Task: estimate the HSE06 hybrid DFT result for ordered PbZr<sub>0.5</sub>Ti<sub>0.5</sub>O<sub>3</sub> [R3, no. 146].
Answer: computed VBM–CBM gap 3.8 eV

Task: estimate the r2SCAN meta-GGA result for LiCuMnS<sub>2</sub> [P2/m, no. 10].
Answer: heat of formation -1.0 eV per atom

Q: What does r2SCAN meta-GGA give for Sc<sub>3</sub>OsC<sub>4</sub> [Immm, no. 71]?
A: The DOS at the Fermi level is 0.29 per eV per atom.

Task: estimate the r2SCAN meta-GGA result for CaHf2O5 [Cc].
Answer: heat of formation -3.6 eV per atom

Task: estimate the HSE06 hybrid DFT result for K3NaPt2As4 [P-1].
Answer: computed VBM–CBM gap 1.1 eV

Q: What does HSEsol give for K2PtAs2 [Cmcm]?
A: The atomic volume is 27 Å³/atom.

Task: estimate the r²SCAN+U result for MgNi<sub>2</sub>Cl<sub>6</sub> [Fdd2, no. 43].
Answer: density 3.10 g/cm³ and signed distance to the hull of all other phases (positive above) 34 meV/atom

Q: What does r2SCAN meta-GGA give for barium zincate (BaZnO<sub>2</sub>) [Pnma, no. 62]?
A: The atomic volume is 16 Å³/atom.
When BaZnO2 (P3121) is measured, the volume is 16.84 Å³/atom (diffraction).

Q: What does r²SCAN+rVV10 give for Hf<sub>3</sub>Zr<sub>2</sub>BSb<sub>3</sub> [P6<sub>3</sub>/mcm, no. 193]?
A: The atomic volume is 19 Å³/atom.

Q: What does r²SCAN, for its lowest face give for PdTiF<sub>8</sub> [C2, no. 5]?
A: The surface energy is 0.34 J/m2 and the E<sub>vac</sub> − E<sub>VBM</sub> for this surface is 9.27 eV.

Task: estimate the the Bethe-Salpeter equation (on r²SCAN's bands, from G0W0's gap) result for Li4H2B4O9 [C2] (gap: G0W0).
Answer: computed first bright exciton energy (based on the G0W0 gap) 9.37 eV

Q: What does r²SCAN+rVV10 give for RbOH·2H2O [P4mm]?
A: The density is 2.69 g/cm³, the signed distance to the hull of all other phases (positive above) is -11 meV/atom and the cohesive energy of the solid is 3.60 eV per atom.

Q: What does RPBE against the same mixture give for η-phase (Nb<sub>3</sub>Ni<sub>2</sub>Si) (compare: mixture)?
A: The energy above the competing-phase mixture (RPBE) is 55 meV/atom.

Q: What does r²SCAN+rVV10 give for Os<sub>2</sub>ZrSi [Fm-3m, no. 225]?
A: The elastic shear modulus is 113 GPa and the E is 297 GPa.

Q: What does r2SCAN meta-GGA give for GdTaGe [P4/nmm]?
A: The atomic volume is 21 Å³/atom.

Task: estimate the AFQMC on cohesion (with the RPA's size correction) result for Cs<sub>2</sub>NaTlH<sub>6</sub> [Fm-3m, no. 225].
Answer: cohesive energy from auxiliary-field quantum Monte Carlo 1.92 eV per atom and fraction of the cohesive energy due to electron correlation 38 %

Q: What does r2SCAN meta-GGA give for Mo5Re2C5 [P-6m2]?
A: The density is 11.35 g/cm³, the signed distance to the hull of all other phases (positive above) is 72 meV/atom, the cohesive energy of the solid is 6.84 eV per atom and the DOS at the Fermi level is 0.49 per eV per atom.

Task: estimate the r2SCAN meta-GGA result for ordered FeSe<sub>0.5</sub>S<sub>1.5</sub> [P2<sub>1</sub>, no. 4].
Answer: density 5.73 g/cm³, signed distance to the hull of all other phases (positive above) 42 meV/atom and cohesive energy of the solid 3.88 eV per atom

Task: estimate the HSE06 hybrid DFT result for CsKSe [P4/nmm, no. 129].
Answer: heat of formation -1.2 eV per atom

Task: estimate the HSEsol result for NaCa<sub>2</sub>LaS<sub>4</sub> [I4/mmm, no. 139].
Answer: computed VBM–CBM gap 3.1 eV

Q: What does r²SCAN+rVV10 give for sodium triborate (NaB<sub>3</sub>O<sub>5</sub>) [C222<sub>1</sub>, no. 20]?
A: The heat of formation is -2.6 eV per atom.
Experiment gives Na2B6O10 (phase not stated) a formation enthalpy of -1094.7 kcal/mol (polycrystal, 298 K, solution calorimetry).

Task: estimate the HSEsol result for LiCuO2 [P21/c].
Answer: computed minimum direct band gap 2.76 eV, density 4.85 g/cm³ and signed distance to the hull of all other phases (positive above) 11 meV/atom

Task: estimate the r2SCAN meta-GGA result for B2 HfIr [Pm-3m] (no spin).
Answer: heat of formation -0.9 eV per atom
In the lab, HfIr (phase not stated) shows a formation enthalpy of -1.016 eV/atom (crystal structure not reported).

Task: estimate the HSE06+D3 result for Pt<sub>2</sub>SiS<sub>6</sub> [P-31m, no. 162].
Answer: heat of formation -0.6 eV per atom

Q: What does r2SCAN meta-GGA give for TcMnAs [Pnma, no. 62]?
A: The largest local moment is 3.95 Bohr magnetons, the net magnetization is 0.00 T, the magnitude of the spin polarization at the Fermi level is 0.0 % and the energy gain of the FM state over the most stable alternative spin configuration is -84 meV per magnetic atom.

Q: What does r2SCAN meta-GGA give for CoNi<sub>4</sub>B<sub>5</sub> [Cmcm, no. 63]?
A: The B<sub>0</sub> is 287 GPa.

Task: estimate the r²SCAN+rVV10 result for Ge2Si2BiAs5 [P-3m1].
Answer: total magnetic moment per atom 0.0 μ_B/atom

Task: estimate the r2SCAN meta-GGA result for Be<sub>3</sub>Ti<sub>7</sub>N<sub>9</sub> [R3m, no. 160].
Answer: atomic volume 9 Å³/atom

Task: estimate the GGA-PBE result for Cs<sub>2</sub>NiCl<sub>4</sub> [I4/mmm, no. 139].
Answer: largest local moment 1.35 Bohr magnetons, net magnetization 0.00 T and energy gain of the FM state over the most stable alternative spin configuration -224 meV per magnetic atom

Q: What does r²SCAN+D4 give for N<sub>3</sub>S<sub>4</sub>Cl [P2<sub>1</sub>/m, no. 11]?
A: The heat of formation is 0.3 eV per atom.

Task: estimate the r²SCAN+rVV10 result for thallium tantalum selenide (Tl<sub>3</sub>TaSe<sub>4</sub>) [I-43m, no. 217].
Answer: total magnetic moment per atom 0.0 μ_B/atom

Task: estimate the r2SCAN meta-GGA result for Tl<sub>2</sub>Ni(PO<sub>4</sub>)(OH) [P2<sub>1</sub>, no. 4].
Answer: computed minimum direct band gap 2.40 eV